BiF₈Ta (Cmmm, #65), P = 1.5 GPa by PBE+D3(BJ) (remark: doubtful) → electron band mass 1.15 mₑ
GeSb₂Se₄ (I4̄m2, #119) by LAK (remark: doubtful: it includes the strain energy of another functional's geometry) → ΔEf 0.0 eV atom⁻¹
ZrSnO4 (Cmmm) by r2SCAN → computed minimum vertical band gap 2.861 eV
Na2MgSiO4 (C2221) by MACE-MPA-0 (machine-learned potential) (remark: without LO-TO splitting) → ω_max(Γ) 908 cm^-1
TiSn2S6 (P-3m1) by optB88-vdW → cell volume per atom 22 A^3/atom
HfSi₄Ta₂Zr (Pmm2, #25), (001) plane strained biaxially by +3% by SevenNet-l3i5 (machine-learned potential) (remark: doubtful: it relaxed to a cell whose proportions differ from the given one's by over 8%) → total energy per atom referenced to zero strain 15.72 meV per atom, mean in-plane stress (negative in compression) 4.752 GPa
B2 HfRu (Pm-3m), -1% biaxial strain in the (110) plane by PBEsol → lowest zone-center optical phonon frequency (negative if imaginary) 170.3 cm^-1
Hf₃S₅Te, 2D sheet, both in-plane lattice constants changed by +6% by HSE06@PBE (remark: doubtful) → ionization potential (IP) 6.8 eV
InN₂Sc (R3̄m, #166), (0001) plane strained biaxially by -1% by MACE-MPA-0 (machine-learned potential) → total energy per atom referenced to zero strain 3.211 meV per atom, mean in-plane stress (negative in compression) -4.312 GPa
C₂Ge₂Si₃Sn (Cm, #8) by LAK → N(E) within ~0.2 eV of EF 0.220 states/eV per atom
Ir₂NbO₈Ru (Cmm2, #35), (001) plane strained biaxially by +0.5% by SevenNet-l3i5 (machine-learned potential) → cell volume per atom 11 A^3/atom
MoSeTe (P3̄m1, #164), (0001) plane strained biaxially by -1.2% by PBE0@PBE → computed E_gap 1.6 eV
Sc3NiC4 (Immm) by PW91 (remark: doubtful: it includes the strain energy of another functional's geometry) → ΔEf -0.5 eV atom⁻¹
C (Fd-3m) by LDA → Voigt–Reuss–Hill shear modulus 550.6 GPa, Hill Young's modulus EH 1183 GPa, elastic modulus C11 1109 GPa, elastic modulus C12 140.7 GPa, elastic modulus C44 600.1 GPa [measured: shear modulus = 520 GPa (diamond), Young's modulus = 1141 GPa (diamond, indenter tip), C11 = 1076 GPa (diamond, single crystal, 298 K, adiabatic), C12 = 125 GPa (diamond, 300 K), C44 = 576 GPa (cubic, single crystal)]
Au₃PtSn₄ (P2/m, #10) by LDA → N(E) within ~0.2 eV of EF 0.344 states/eV per atom
As₂CaGaLi (P3m1, #156), -3.6% biaxial (0001) strain at constant perpendicular cell length by PBE+D3 (remark: without LO-TO splitting) → ω_max(Γ) 421 cm^-1
Ga₅InN₆ (R3, #146), (112̄0) plane strained biaxially by +1.6% by PBE → a 5.736 Å, lattice parameter c 16.25 Å, calculated density 5.967 g cm⁻³, nearest-neighbor distance averaged over all atoms 1.993 Å, minimum distance from In to its nearest neighbors 2.154 Å, longest In bond length in the first coordination shell 2.165 Å
Pb4SSe3 (P4/mmm) by LDA → cell volume per atom 26 A^3/atom
CsI (Fm3̄m, #225), (001) plane strained biaxially by +1.5% by PBEsol → lowest zone-center optical phonon frequency (negative if imaginary) 54.22 cm^-1
AgInSn (F4̄3m, #216) by PBE+D3(BJ) (remark: without LO-TO splitting) → ω_max(Γ) 132 cm^-1
Ge7Si (R3) by PBE → N(E) within ~0.2 eV of EF 0.160 states/eV per atom
orthorhombic GeSe by rev-vdW-DF2 → longest Se bond length in the first coordination shell 2.611 Å
Br₄ClNa₅ (I4/mmm, #139) by r2SCAN → computed minimum vertical band gap 4.951 eV
Al₄As₃Bi (P3m1, #156) by SevenNet-l3i5+D3(BJ) (machine-learned potential) → K0 60 GPa
Al₂NP (P3m1, #156), (101̄0) plane strained biaxially by -1.5% by HSE06 (remark: doubtful: the step to a band edge, which was taken from another method's bands, may not hold here) → computed E_gap 0.0 eV
GeN₂Zn (Ima2, #46), P = 20 GPa by r2SCAN → cell volume per atom 10 A^3/atom [measured: GeN2Zn (Pna21) at ambient pressure: volume = 11.40 Å³/atom (diffraction)]
MnTe (Cmcm) by WC (remark: doubtful: it includes the strain energy of another functional's geometry) → ΔEf 0.0 eV atom⁻¹ [measured: MnTe (P63/mmc): formation enthalpy = -26.6 kcal/mol (298 K, calorimetry)]
HfNb₃O₈ (Immm, #71) by PBE → N(E) within ~0.4 eV of EF 0.551 states/eV per atom
cubic AsB, (001) plane strained biaxially by -2.4% by GFN1-xTB (tight binding) (remark: without LO-TO splitting) → ω_max(Γ) 735 cm^-1 [measured: unstrained AsB (zinc blende, F-43m): highest zone-centre phonon = 697.7 cm⁻¹ (single crystal, Raman spectroscopy)]
CoFeNiPt (Pmmm, #47), uniaxial strain ∥ [001]: -1.6% by EAM (force field) → cell volume per atom 12 A^3/atom
K2CrAuF8 (Immm) by r2SCAN → maximum local spin moment 2.910 μB
Fe₂NNi₂ (P4/mmm, #123) by PBEsol (remark: doubtful: it includes the strain energy of another functional's geometry) → ΔEf 0.0 eV atom⁻¹